YScGe (P4/nmm) by HISS+SOC -> calculated band-gap energy 0.00 eV
V<sub>5</sub>S<sub>4</sub> (I4/m) by HSE06 -> calculated band-gap energy 0.00 eV
Cd<sub>2</sub>ZrO<sub>4</sub> (Imma) by r²SCAN -> calculated band-gap energy 1.99 eV
CdGa<sub>4</sub>P<sub>4</sub>Se (R3m) by HSE06 -> calculated band-gap energy 2.15 eV
Sc<sub>2</sub>GaN<sub>3</sub> (I4/mmm), +2% biaxial strain in the (001) plane, other dimensions held by mBJ -> calculated band-gap energy 1.51 eV
W3Mo (Cmcm) by vdW-DF-cx -> calculated band-gap energy 0.00 eV
CdHg<sub>6</sub>Te<sub>7</sub> (R3m) by PBEsol0 -> calculated band-gap energy 0.52 eV
SrV<sub>2</sub>O<sub>6</sub> (C2/m), +2.4% biaxial strain in the (010) plane, other dimensions held by r²SCAN0 -> calculated band-gap energy 5.24 eV
wurtzite-kesterite Ag<sub>2</sub>ZnSiS<sub>4</sub>, -3% uniaxial strain along [001] by HSE06 -> calculated band-gap energy 2.94 eV [observed: unstrained Ag2ZnSiS4 (monoclinic, Pc): band gap = 3.28 eV (direct)]
NaBiS<sub>2</sub> (R-3m) by HSE06 -> calculated band-gap energy 2.10 eV [observed: NaBiS2 (alloy, Fm-3m): band gap = 1.4 eV (nanostructure, optical absorption)]
Ca<sub>2</sub>MgSe<sub>3</sub> (P-3m1) by HSE06 -> calculated band-gap energy 3.18 eV
MoCu<sub>4</sub> (R-3m) by PBEsol -> calculated band-gap energy 0.00 eV
NiAuBi<sub>3</sub> (P2<sub>1</sub>/m), +2.25% shear strain between [010] and [001] by HISS -> calculated band-gap energy 0.00 eV
HfSn<sub>2</sub>S<sub>6</sub> (P-3m1), on the lattice of HfSn2Se6 by HSE06+D3(BJ) -> calculated band-gap energy 2.06 eV
CaAgSb (F-43m) by B1WC -> calculated band-gap energy 0.72 eV
VInF3 (Pm-3m), -1% biaxial strain in the (111) plane by PBEsol (remark: doubtful: the gap is so narrow that the bands may be crossed or inverted) -> calculated band-gap energy 0.12 eV
Ti<sub>4</sub>V<sub>2</sub>C<sub>3</sub> (P31m) by HSE06 -> calculated band-gap energy 0.00 eV
Ag<sub>2</sub>CdO<sub>4</sub> (I4<sub>1</sub>/a) by HISS -> calculated band-gap energy 2.77 eV
1T-HfSe2 (P-3m1) by LDA -> calculated band-gap energy 0.35 eV [observed: band gap = 1.1 eV]
HgMg<sub>3</sub>SeTe<sub>3</sub> (Amm2) by DD-r²SCANH+SOC -> calculated band-gap energy 2.05 eV
Ba2MnZn2As2O2 (I4/mmm) by HSE06 -> calculated band-gap energy 0.00 eV
SrRuIrGa2 (I-4m2) by r²SCAN -> calculated band-gap energy 0.00 eV
TiSnPtS<sub>6</sub> (R3), at 8 GPa by r²SCAN0 -> calculated band-gap energy 1.42 eV
oP10-CrB<sub>4</sub> by SOGGA -> calculated band-gap energy 0.00 eV